Simulation summary

compound; space group; case; method; mean atomic volume [Å3/atom]; measured
β-cristobalite-type GeO2; I-42d; -; r2SCAN; 16; GeO2 (P42/mnm): volume 9.26 Å³/atom (diffraction)
Hg2 Pb2 S3 Se1; R-3m, no. 166; -; r2SCAN; 24; -
hexagonal Al4SiC4; -; ε_[11-20] = +0.75%, uniaxial; r2SCAN; 11; unstrained Al4SiC4 (P63mc): volume 11.20 Å³/atom (298 K, diffraction)
Cu7 Pd1; Fm-3m, no. 225; -; HSE06; 12; -
fluorite-type PtSn2; -; +1.2% isotropic strain within the (110) plane; PET-OMAD-S (machine-learned potential); 22; unstrained PtSn2 (Fm-3m): volume 22.25 Å³/atom (diffraction)
Cd2 S2 Te3 Zn3; R3m, no. 160; -; PET-OMat-S+D3(BJ) (machine-learned potential); 27; -
Ag1 Al1 Te2; I-42d, no. 122; -; PBEsol; 30; volume 29.31 Å³/atom (diffraction)
As2 Cr3 O2 Sr2; I-4m2, no. 119; -2% isotropic strain within the (001) plane; r2SCAN; 17; -